We ran r2SCAN on AgMnTe2 (I-42d) and found that its net magnetization is 1.00 μB/atom. When Ni2CoAl (P4/mmm) is calculated with r2SCAN, the G-modulus is 92 GPa and the Young modulus is 238 GPa. When MnOCl2 (Immm) is calculated with r2SCAN+rVV10, the net magnetization is 0.00 μB/atom. When K2VO3 (Cmcm) is calculated with r2SCAN+U+rVV10 (remark: the magnetic order is undecided), the net magnetization is 0.17 μB/atom. We ran r2SCAN on Mn2FeBe3 (P63/mmc) and found that its average volume per atom is 9.9 Å³ per atom. In the lab, ZnSO4·H2O (C2/c) shows a density of 3.195 g/cm³ (monoclinic). When gunningite (ZnSO4·H2O) is calculated with PBE, the crystallographic density Dx is 3.19 g/cc, the signed distance to the hull of all other phases (positive above) is -1 meV atom⁻¹ and the atomization energy per atom is 3.99 eV per atom. In the lab, HfSiO4 (I41/amd) shows a Young's modulus of 297 GPa (powder, nanoindentation). When hafnium silicate (I41/amd) is calculated with PBE, the G-modulus is 103 GPa and the Young modulus is 267 GPa. We ran PBE on TbPtGe (Pnma) and found that its G-modulus is 52.6 GPa and its Young modulus is 138 GPa. When Rb2Fe3Si2O9 (P-3m1) is calculated with r2SCAN, the crystallographic density Dx is 4.35 g/cc, the atomization energy per atom is 5.34 eV per atom and the D(EF) is 0.779 per eV per atom. When PtAl2Br8 (C2/m) is calculated with HSE06, the calculated direct band gap is 3.34 eV. When Ca2FeWO6 (P-1) is calculated with r2SCAN+U, the average volume per atom is 11.8 Å³ per atom. We ran HSE06 on InAlSiSe4 (I-4) and found that its calculated direct band gap is 2.47 eV. We ran HSE06 on Cs2Al2O(AsO4)2 (P-1) and found that its calculated Eg is 5.91 eV. When GdHg (Pm-3m) is calculated with r2SCAN, the bulk modulus B is 68 GPa. When Lu2ScCoC4 (Immm) is calculated with r2SCAN, the net magnetization is 0.00 μB/atom. When KLi2Bi (Pmmn) is calculated with r2SCAN+rVV10, the net magnetization is 0.00 μB/atom. When TaMnGe (Pnma) is calculated with r2SCAN, the average volume per atom is 14.7 Å³ per atom. We ran r2SCAN+D4 on LiAuCl2 (R-3m) and found that its net magnetization is 0.00 μB/atom. We ran r2SCAN on Suzuki-type Li6CoCl8 and found that its net magnetization is 0.00 μB/atom. When KCaP (P63/mmc) is calculated with HSEsol, the enthalpy of formation is -0.77 eV per atom. When Gd3Pd4Au2In3 (I4/mmm) is calculated with r2SCAN, the average volume per atom is 20.2 Å³ per atom. We ran r2SCAN+U+rVV10 on AlMoBr8 (Cmcm) and found that its enthalpy of formation is -0.78 eV per atom. When ZnMnS2 (P3m1) is calculated with r2SCAN+rVV10, the calculated Eg is 2.33 eV. When TaSbO3 (P-1) is calculated with r2SCAN+D4, the average volume per atom is 18.4 Å³ per atom.